Simulation summary

Compound; Symmetry; System; Method; Remark; Result; measured
BiMn2ScO6; R3; -; LDA+U; -; largest spin moment on one atom 4.347 μB; -
Cu2FeSnS4; Fmm2; -; DFT (PBE); -; largest spin moment on one atom 3.101 μB; -
CuF2 (copper(II) fluoride); Pbca; -; r2SCAN+rVV10; -; largest spin moment on one atom 0.744 μB; CuF2 (monoclinic distorted rutile, P21/c): ordered moment 0.75 μB (for Cu, neutron powder diffraction)
juangodoyite (Na2CuC2O6); P21/c; -; DFT (PBE); -; largest spin moment on one atom 0.573 μB; -
LuCuNiGe2; P4/nmm; -; DFT (PBE); -; largest spin moment on one atom 0.000 μB; -
MnCl2 (manganese(II) chloride); C2/m; ε_biax = -1% in the (001) plane; DFT (PBEsol); -; largest spin moment on one atom 4.293 μB; -
Li4Ag3VO6; R3; -; PBE+U; -; largest spin moment on one atom 0.000 μB; -
CuAlCr4S8; F-43m; ε_biax = -1% in the (111) plane; DFT (PBE); -; largest spin moment on one atom 2.980 μB; unstrained CuAlCr4S8 (F-43m): ordered moment 2.2 μB (for Cr, 2 K, powder neutron diffraction)
CuFeSe2O8; C2/m; -; r2SCAN meta-GGA; -; largest spin moment on one atom 3.850 μB; -
LiFeF4; I41/amd; at 5 GPa; DFT (PBEsol); not the ground state; largest spin moment on one atom 4.132 μB; -
Cu2NiSe3; P-6m2; at 6 GPa; DFT (PBEsol); doubtful: the smearing may have much effect on the result; largest spin moment on one atom 0.000 μB; -
CdCl2-type nickel iodide; -; -; r2SCAN+rVV10; -; largest spin moment on one atom 1.352 μB; ordered moment 1.6 μB (for Ni, 4.2 K, neutron diffraction)
CuPbF6; P-1; applied [001]–[100] shear of +1.5%; DFT (PBEsol); -; "largest spin moment on one atom 0.764 μB; energy relative to the unstrained cell 0.360 meV/atom; shear stress 0.502 GPa"; -
V4Co3AgO12; C2/m; -; r2SCAN meta-GGA; -; largest spin moment on one atom 2.530 μB; -
ilmenite-type manganese metagermanate; R-3; ε_biax = +2.4% in the (0001) plane; DFT (PBE); -; largest spin moment on one atom 4.778 μB; unstrained MnGeO3 (R-3): ordered moment 4.6 μB (for Mn, 4.2 K, time-of-flight neutron powder diffraction)
CoF2; P42/mnm; -; r2SCAN meta-GGA; -; largest spin moment on one atom 2.620 μB; ordered moment 2.57 μB (for Co, at a low temperature)